r2SCAN meta-GGA gives Cs2SrMg2S4 (C2/m) (+0.8% (001) biaxial strain) a V/N of 30.2 A^3/atom. In the lab, unstrained GaSe (P63mc) shows a volume of 24.41 Å³/atom (diffraction). r2SCAN+D3(BJ) gives 4H-GaSe (+1% uniaxial deformation along [1-100]) a V/N of 24.7 A^3/atom. r2SCAN meta-GGA predicts that AgNaCu2Se2 (P-3m1) has a density of states within about 0.2 eV of the Fermi energy of 0.038 states/eV per atom. PET-OMAD-S (machine-learned potential) predicts that In2AlNAs2 (Cm) has a K_0 of 77 GPa.